Computed values

With HSE06+D3, we obtain for Rb2YBiS4 (P2/m, #10) a volume of 26.6 Å³/atom.

With r2SCAN, we obtain for Pt2Mo-type MoNi2 (Immm) a volume of 12.0 Å³/atom.

With r2SCAN, we obtain for pseudobrookite-type Sc2TiO5 a volume of 12.5 Å³/atom.

Calculations on K2MgCrF6 (Pmc21, #26) with r2SCAN+U yield a volume of 13.6 Å³/atom.

Calculations on Ti2Fe4SnSb (R-3m, #166) with r2SCAN yield a volume of 14.1 Å³/atom.

With r2SCAN, we obtain for HfIrGe (P31m, #157) (nonmagnetic calculation) a volume of 16.4 Å³/atom.

With PBE, we obtain for sodium triborate (Cc, #9) a volume of 10.6 Å³/atom. In the lab, NaB3O5 (P21/c) shows a volume of 11.12 Å³/atom (diffraction).

With PBEsol, we obtain for Cs3Bi2 (P63mc) a volume of 48.2 Å³/atom. Experimentally, Cs3Bi2 (C2/c) has a volume of 50.91 Å³/atom (293 K, diffraction).